Computed values

MnCu2NiTe4 (P-42m)
functional: PET-OMat-S (machine-learned potential)
VRH shear modulus G: 12.48 GPa
VRH-averaged elastic modulus E: 31.21 GPa
highest Γ-point phonon frequency of the simulation cell: 226.6 cm^-1
VRH Poisson's ratio: 0.250
longitudinal acoustic velocity (polycrystalline average): 2.428 km s⁻¹
polycrystalline transverse sound velocity: 1.402 km s⁻¹

Ag<sub>2</sub>InAsSe<sub>4</sub> (I-4, No. 82)
functional: MS2
electron effective mass m*: 0.40 mₑ

B2 LuZn, -2.4% biaxial strain in the (001) plane
functional: r2SCAN+D3(BJ)
calculated energy gap: 0.00 eV

La3SnO2 (I4/mmm)
functional: SOGGA11
V/N: 23.3 Å³ per atom

Co<sub>2</sub>Ni<sub>2</sub>GeSi (P4mm, No. 99), on the lattice of Pt2Ni2GeSi
functional: DFT-PBEsol
bulk modulus B: 98 GPa

CoRhAl (P3m1, No. 156)
functional: DFT-HSE06
remark: doubtful
V/N: 13.6 Å³ per atom

HfTaMn2 (I41/amd)
functional: DFT-r2SCAN
net spin moment: 0.13 μB/atom

LaGa<sub>2</sub> (P6/mmm, No. 191)
functional: DFT-r2SCAN
electronic density of states near the Fermi level (within about 0.2 eV): 0.457 states/eV per atom
average Fermi velocity: 5.216 10⁵ m/s

wurtzite-derived Zn<sub>2</sub>PN<sub>3</sub>, +2.4% uniaxial strain along [100], other dimensions held
functional: DFT-HSE06
calculated smallest direct gap: 4.851 eV
elastic strain energy: 6.371 meV/atom
uniaxial tensile stress (negative in compression): 7.976 GPa

Sb<sub>2</sub>Se<sub>2</sub>S (R3m, No. 160)
functional: r2SCAN+rVV10
c<sub>13</sub>: 20.08 GPa
c<sub>33</sub>: 39.27 GPa
c<sub>44</sub>: 19.68 GPa
VRH Poisson's ratio: 0.250

Ni<sub>2</sub>Cu<sub>4</sub>Al (R3m, No. 160)
functional: EAM (force field)
c<sub>44</sub>: 28.06 GPa
VRH Poisson's ratio: 0.326
longitudinal acoustic velocity (polycrystalline average): 4.383 km s⁻¹
polycrystalline transverse sound velocity: 2.229 km s⁻¹
Θ<sub>D</sub> (elastic): 323.6 K

LiNbO3-type magnesium metatitanate (R3c, No. 161), +1% biaxial strain in the (0001) plane
functional: DFT-PBEsol
directionally averaged hole effective mass (harmonic mean): 1.994 mₑ
elastic strain energy: 2.338 meV/atom
mean in-plane stress σ<sub>∥</sub> (positive = tensile): 3.646 GPa

CuAu-type copper indium sulfide, +0.8% biaxial strain in the (001) plane
functional: DFT-r2SCAN
V/N: 21.3 Å³ per atom
experimental value: unstrained CuInS2 (I-42d): volume 21.04 Å³/atom (diffraction)

Sc3C (R-3c)
functional: SevenNet-l3i5 (machine-learned potential)
ΔE<sub>f</sub>: -0.46 eV per atom

Ce<sub>2</sub>STeH<sub>2</sub> (P-3m1, No. 164)
functional: MS1
net spin moment: 0.33 μB/atom

Sc<sub>2</sub>Pt<sub>6</sub>B (Fm-3m, No. 225)
functional: OFR2
V/N: 15.1 Å³ per atom

Pt<sub>2</sub>Co<sub>4</sub>Pd (R3m, No. 160)
functional: MACE-MPA-0 (machine-learned potential)
V/N: 13.3 Å³ per atom

ZrVSi<sub>2</sub>O<sub>7</sub> (C2, No. 5), no spin
functional: DFT-r2SCAN
relative energy vs. FM start: 1992 meV per V atom

Mo2WPt6Cu3 (Cmmm), +1% biaxial strain in the (001) plane
functional: HISS
calculated energy gap: 0.00 eV

CaSc<sub>2</sub>Pt<sub>3</sub> (P4/mmm, No. 123)
functional: DFT-HSE06
calculated energy gap: 0.00 eV

Ru2VO6 (P42/mnm)
functional: PBEsol+DMFT
largest long-lived d-shell local moment in the paramagnetic state: 0.518 μ_B
largest instantaneous d-electron local moment: 1.615 μ_B
quasiparticle mass renormalisation: 1.543

CoPtAgCu (Pmm2)
functional: SevenNet-0 (machine-learned potential)
ΔE<sub>f</sub>: 0.10 eV per atom

Sc<sub>2</sub>VAlO<sub>6</sub> (R3, No. 146)
functional: DFT-r2SCAN
V/N: 10.3 Å³ per atom

In<sub>7</sub>P<sub>5</sub>As<sub>2</sub> (I-4m2, No. 119)
functional: GFN1-xTB (tight binding)
VRH shear modulus G: 21.30 GPa
VRH-averaged elastic modulus E: 57.43 GPa
c<sub>11</sub>: 97.28 GPa
c<sub>12</sub>: 39.09 GPa
c<sub>13</sub>: 53.13 GPa
c<sub>33</sub>: 82.88 GPa